When a 2D form of PbGeS$_3$ is calculated with revPBE+D3(BJ), the ionization energy is 5.80 eV.
When AlB2-type YB$_2$ is calculated with PET-MAD-S 1.6 (machine-learned potential), the volume is 12.2 Å³ per atom. In experiments on it, the volume is 11.98 Å³/atom (diffraction).